DFT results

Crystal & Symmetry & Case & Functional & Remark & Result & experimental value \\
\hline
O4 Si1 Sn1 & P$\bar{4}$2$_1$m, tetragonal & - & SevenNet-l3i5 (machine-learned potential) & - & C$_{44}$ 117.5 GPa; Voigt-Reuss-Hill Poisson ratio ν$_{VRH}$ 0.257; polycrystalline longitudinal sound velocity 8.059 km s⁻¹; transverse acoustic velocity v$_T$ in polycrystalline form 4.610 km s⁻¹; Debye temperature from elastic constants 703.7 K & - \\
Ge1 O4 Zr1 & Cmmm, orthorhombic & - & PBE & - & bulk modulus 198 GPa & Ge1 O4 Zr1 (I41/a): bulk modulus = 238 GPa (high-pressure angle-dispersive powder X-ray diffraction) \\
rock-salt SrO & - & - & GW (G0W0@PBE) & - & calculated bandgap energy 4.93 eV & band gap = 5.7 eV \\
Al1 Mo3 Nb3 Pt1 & Pmm2, orthorhombic & - & PET-MAD-S 1.6 (machine-learned potential) & - & min. optical phonon freq. at Γ (imag. as negative) 109.3 1/cm & - \\
Ge1 Si7 & Pmm2, orthorhombic & sheared by +1.5% between the [100] and [010] axes & r²SCAN & doubtful: the k-points may have missed a band edge, or a crossing of bands & electron band mass 0.36 m_0 & - \\
Ag2 Si2 Sr1 & I4/mmm, tetragonal & -1% equibiaxial strain in (001) & PBEsol & - & cell length a 4.297 Å; c-axis lattice parameter 10.46 Å; D$_{calc}$ 6.182 g/cm^3; average distance from each atom to its closest neighbor 2.621 Å; minimum first-shell distance around Sr 3.255 Å; maximum first-shell Sr–neighbour separation r$_{max}$ 3.385 Å & unstrained Ag2 Si2 Sr1 (ThCr2Si2 type, I4/mmm): a = 4.38, c = 10.48 Å (X-ray diffraction), density = 5.94 g/cm³ (X-ray density, X-ray diffraction) \\
C1 Nb1 Si1 Ta1 & P4/mmm, tetragonal & - & MACE-MPA-0 (machine-learned potential) & - & formation energy per atom 0.00 eV atom⁻¹ & - \\
S2 W1 & - & sheet & PBE0@PBE & - & IP 6.30 eV & - \\
rhombohedral CdTiO$_3$ & - & - & LDA & - & calculated bandgap energy 3.06 eV & CdTiO3 (R-3): band gap = 4.03 eV (film, 174.85 nm, UV-Vis transmission) \\
SbFeO3 & R3c & - & PBEsol & not the ground state; doubtful & maximum spin magnetic moment on a single atom 3.863 Bohr magnetons & - \\
Cd1 Hg1 S1 Se1 & R3m, rhombohedral & at 1 gigapascals & PBEsol & - & atomic volume 26.4 Å³ per atom & - \\
rock-salt TiN & Fm-3m & - & TPSS & - & atomic volume 9.6 Å³ per atom & volume = 9.51 Å³/atom (diffraction) \\
Hg3S2Se & P3m1 & at 3 GPa & PBE & - & atomic volume 26.9 Å³ per atom & - \\
rock-salt YSe & - & - & PET-OMat-S (machine-learned potential) & - & polycrystalline longitudinal sound velocity 4.095 km s⁻¹; transverse acoustic velocity v$_T$ in polycrystalline form 1.713 km s⁻¹; Debye temperature from elastic constants 200.0 K & - \\
Cu1 Ga1 O4 Si1 & Cc, monoclinic & -0.5% equibiaxial strain in (001) & PBE & - & calculated bandgap energy 0.71 eV & - \\
GaAl4Sb5 & R3m & - & PBEsol & - & bulk modulus 53 GPa & - \\
CsCl-type RuTi & - & - & revPBE & - & C$_{44}$ 87.28 GPa; Voigt-Reuss-Hill Poisson ratio ν$_{VRH}$ 0.280; polycrystalline longitudinal sound velocity 6.506 km s⁻¹; transverse acoustic velocity v$_T$ in polycrystalline form 3.598 km s⁻¹; Debye temperature from elastic constants 485.0 K & - \\
Mo1 Se6 W1 & P2$_1$, monoclinic & - & PBEsol & - & density of states within about 0.4 eV of the Fermi energy 0.417 states/eV per atom & - \\
Al4 As5 Ga1 & Cm, monoclinic & ε_[001] = -3%, uniaxial & mBJ & doubtful & electron band mass 0.36 m_0 & - \\
O6 Te1 W1 & P4cc, tetragonal & - & rSCAN & doubtful: it includes the strain energy of another functional's geometry & formation energy per atom -1.63 eV atom⁻¹ & - \\
thortveitite-type In$_2$Ge$_2$O$_7$ & C2/m, monoclinic & +1.5% equibiaxial strain in (001) & PET-OMat-S (machine-learned potential) & - & E(ε) − E(0) 3.109 meV per atom; mean in-plane stress σ$_∥$ (positive = tensile) 2.409 GPa & - \\
Ca4GeN4 & P21/c & +3% biaxial strain in the (010) plane, other dimensions held & HSE06 & - & calculated bandgap energy 2.32 eV & - \\
C2 Mg1 Sc2 & P$\bar{3}$m1, trigonal & - & revPBE & - & density of states within about 0.2 eV of the Fermi energy 0.058 states/eV per atom & - \\
Al4 As2 P1 Sb1 & Pmm2, orthorhombic & ε_[100] = +0.8%, uniaxial & PBEsol & doubtful & ε(0) 12.1 & - \\
Nb2 S3 Se1 & P3m1, trigonal & - & GFN1-xTB (tight binding) & - & density of states within about 0.2 eV of the Fermi energy 1.482 states/eV per atom & - \\
Mo1 S2 Se2 Sn1 & P$\bar{6}$m2, hexagonal & +2% equibiaxial strain in (0001) & rev-vdW-DF2 & - & min. optical phonon freq. at Γ (imag. as negative) -56.75 1/cm & - \\
Ge1 Si1 Ti1 Zr1 & Pm, monoclinic & - & SevenNet-0 (machine-learned potential) & - & formation energy per atom -0.78 eV atom⁻¹ & - \\
Cu1 Fe1 O7 P2 & C2, monoclinic & - & PBEsol & - & mean distance between the phosphorus site and the 4 closest atoms 1.549 Å & - \\
rock-salt LaS & - & - & PBE & - & density of states within about 0.2 eV of the Fermi energy 0.578 states/eV per atom; average v$_F$ 6.896 10⁵ m/s; Hill-averaged shear modulus G$_H$ 40.81 GPa; VRH Young's modulus 104.9 GPa; C$_{11}$ 193.3 GPa; C$_{12}$ 25.01 GPa & - \\
Ba1 O6 Pb1 Zr2 & Cm, monoclinic & - & SevenNet-l3i5 (machine-learned potential) & - & min. optical phonon freq. at Γ (imag. as negative) -36.31 1/cm & - \\
Ru3NiGeSi3 & Pm & - & PW91 & - & density of states within about 0.2 eV of the Fermi energy 0.417 states/eV per atom & - \\
S1 Se1 W1 & - & sheet & PBE & - & cell length a 3.253 Å; average distance from each atom to its closest neighbor 2.465 Å; z$_{max}$ − z$_{min}$ of the atomic positions 3.250 Å & - \\